Simulation summary

- Li2CoInO4 (C2/m): r2SCAN+U theoretical band gap E_g 3.10 eV
- Sr2Sn (Pnma, No. 62): r2SCAN density 4.25 g/cc, energy above the lowest-energy combination of other phases -65 meV atom⁻¹, cohesive energy per atom 3.04 eV/atom [experiment: density 4.29 g/cm³ (NiSiTi type, X-ray diffraction)]
- HfSiO4 (hafnium silicate) (Cmcm, No. 63): PBE formation energy from the elements -2.99 eV/atom [experiment: HfSiO4 (I41/amd): formation enthalpy -2050 kJ/mol (powder, 298 K, drop solution calorimetry)]
- B3PO3 (Amm2): r2SCAN formation energy from the elements -1.72 eV/atom
- Sr2HfGeO6 (C2/m, No. 12): r2SCAN+rVV10 net magnetic moment μ 0.00 μ_B/atom
- BeSiN2 (beryllium silicon nitride) (Pmc2_1, No. 26): evGW0 theoretical band gap E_g 7.42 eV
- RbGdS2 (R-3m, No. 166): r2SCAN+rVV10 formation energy from the elements -2.14 eV/atom
- EuMgSc2O5 (Cmcm): PBE average volume per atom 12.1 Å^3/atom
- Na3Mn2Sb3O12 (P2, No. 3): r2SCAN+U average volume per atom 13.6 Å^3/atom
- Zr2AsTe (P6_3/mmc, No. 194): r2SCAN bulk modulus B 102 GPa
- BaPd2Sb2 (I4/mmm, No. 139), non-spin-polarized: r2SCAN density 7.89 g/cc, cohesive energy per atom 3.92 eV/atom, electronic density of states at the Fermi level N(E_F) 0.39 per eV per atom
- Cm2NiRu3 (R-3m): r2SCAN formation energy from the elements -0.25 eV/atom
- CaO3(BrO3) (P21/m): r2SCAN average volume per atom 16.9 Å^3/atom
- SrCdHf2O6 (Pmc2_1, No. 26): HSE06 theoretical band gap E_g 4.57 eV
- NiCO3 (R-3c): HISS theoretical HISS band gap 6.60 eV, theoretical difference between the lowest direct and fundamental band gaps (E_dir − E_g) in HISS 0.02 eV
- EuCdPH (R-3m, No. 166): r2SCAN+U total-energy difference between valence configurations (trivalent minus divalent) 1.17 eV per ion, volume reduction of the trivalent state relative to the divalent state 10.2 %
- Zr4C3S (P6_3/mmc, No. 194): PBE density 6.28 g/cc, energy above the lowest-energy combination of other phases 8 meV atom⁻¹, cohesive energy per atom 7.54 eV/atom, electronic density of states at the Fermi level N(E_F) 0.24 per eV per atom
- K2MnS2 (Ibam, No. 72): r2SCAN+rVV10 net magnetic moment μ 0.00 μ_B/atom
- BiAlTe3 (R3m, No. 160): r2SCAN+rVV10 theoretical smallest direct gap 1.42 eV
- Sr2TiMoO6 (I4/m): r2SCAN+U net magnetic moment μ 0.00 μ_B/atom
- NiO (nickel oxide) (P4_2/mmc, No. 131): PBE bulk modulus B 187 GPa [experiment: NiO (rhombohedrally distorted rock salt, Fm-3m): bulk modulus 170.4 GPa (single crystal, single-crystal x-ray diffraction under pressure)]
- La8(CN2)11I2 (C2/m, No. 12): r2SCAN+rVV10 formation energy from the elements -0.99 eV/atom
- NaNiF4 (Cmc21): HSE06 largest local moment 0.88 μ_B, μ_0M 0.16 T, lowest energy among non-FM spin configurations, referenced to FM 0.0 meV per magnetic atom
- K3Bi2O2F5 (P4/nmm, No. 129): r2SCAN net magnetic moment μ 0.00 μ_B/atom
- CsRhO2 (P6_3/mmc, No. 194): r2SCAN+rVV10 net magnetic moment μ 0.00 μ_B/atom
- Pb3EuSe4 (Cmmm): r2SCAN+rVV10 (remark: the magnetic order is undecided) net magnetic moment μ 0.87 μ_B/atom
- Dy4Te3S4 (C2/m): HSE06 (remark: 4f levels left out) theoretical band gap E_g 2.11 eV
- BaRuSi (P4/nmm, No. 129): r2SCAN+rVV10 average volume per atom 28.9 Å^3/atom
- SrYb2(PO4)2 (R-3m, No. 166): r2SCAN+rVV10 formation energy from the elements -3.13 eV/atom
- PbCrO4 (P21/c): r2SCAN theoretical smallest direct gap 2.14 eV [experiment: band gap 2.3 eV (monazite, monoclinic P21/n, optical absorption)]
- W3Ni3C (Fd-3m), compare: mixture: LDA against the same mixture ΔE_LDA vs. competing-phase mixture 65 meV atom⁻¹
- KTaSe3 (P6_3mc, No. 186): PBE density 5.17 g/cc, energy above the lowest-energy combination of other phases -23 meV atom⁻¹, cohesive energy per atom 4.31 eV/atom, electronic density of states at the Fermi level N(E_F) 0.14 per eV per atom